First-principles data

| formula | space group | system | theory | remark | theoretical energy gap [eV] | expt. |
|---|---|---|---|---|---|---|
| O$_9$Pb$_3$SnZr$_2$ | P3m1, no. 156 | - | HSE06 | - | 4.20 | - |
| HfPtS$_4$ | P-3m1, no. 164 | - | HSE06+D3(BJ) | - | 1.38 | - |
| ordered Sc$_{0.25}$Al$_{0.75}$N | Pm, no. 6 | - | HSE06 | - | 4.94 | - |
| C$_4$Ge$_2$Pb$_5$Sn | P1, no. 1 | - | HSE06 | - | 0.00 | - |
| barium sulfite (BaSO$_3$) | P2$_1$/m, no. 11 | lattice parameters set to BaSeO$_3$ values | HLE16 | - | 5.52 | - |
| BaMoPO6 | P312 | - | r2SCAN | not the ground state | 1.00 | - |
| AlCsSSe | Ama2, no. 40 | uniaxially strained by +1% along [001] | HSE06 | - | 3.89 | - |
| Nb$_5$W | C2/m, no. 12 | - | OFR2 | - | 0.00 | - |
| BiBr$_3$Cl$_3$Li$_2$Rb | P1, no. 1 | biaxially strained by +1% in the (100) plane | GW (G0W0 from r2SCAN) | - | 5.74 | - |
| PbB2SiO6 | R-3 | on the lattice of PbB2GeO6 | DD-r2SCANH | - | 6.93 | - |
| C$_2$CrMoVW | P4mm, no. 99 | - | HSE06 | - | 0.00 | - |
| ordered Mg$_{0.4}$Cd$_{0.6}$Te | R3m, no. 160 | - | HSE06 | - | 1.98 | Mg0.4Cd0.6Te (alloy, F-43m): band gap 2.35 eV (film, 5 K) |
| CsLi2Bi | Pmmn | - | HSE06 | - | 0.86 | - |
| AtCl$_2$Li$_3$ | Imm2, no. 44 | biaxially strained by -1.2% in the (001) plane | HISS | - | 4.45 | - |
| Ca$_2$Se$_3$Sn | P-3m1, no. 164 | lattice parameters set to Ca$_2$SnS$_3$ values | r2SCAN | - | 1.32 | - |
| CH | P-3m1, no. 164 | - | MN12-SX | - | 4.36 | - |
| Se$_3$SiZn | R-3, no. 148 | - | HSE06 | - | 1.68 | - |
| Cd$_3$Se$_7$Zn$_4$ | R3m, no. 160 | - | HSE06 | - | 1.71 | - |
| ordered Sc$_{0.25}$In$_{0.5}$Al$_{0.25}$N | C2/m, no. 12 | - | PBEsol | - | 1.54 | - |
| FePtRhV | Pmmm, no. 47 | - | optB88-vdW | doubtful | 0.00 | - |
| Cs2KNaOI2 | Immm | - | HSE06 | - | 2.77 | - |
| Cl$_6$PbTl$_2$ | P-3m1, no. 164 | - | mBEEF | - | 1.74 | - |
| HoCo3B2 | P6/mmm | - | OFR2 | - | 0.00 | - |
| CaCu$_2$Se$_4$Si | I-42m, no. 121 | - | r2SCAN+D4 | - | 1.61 | - |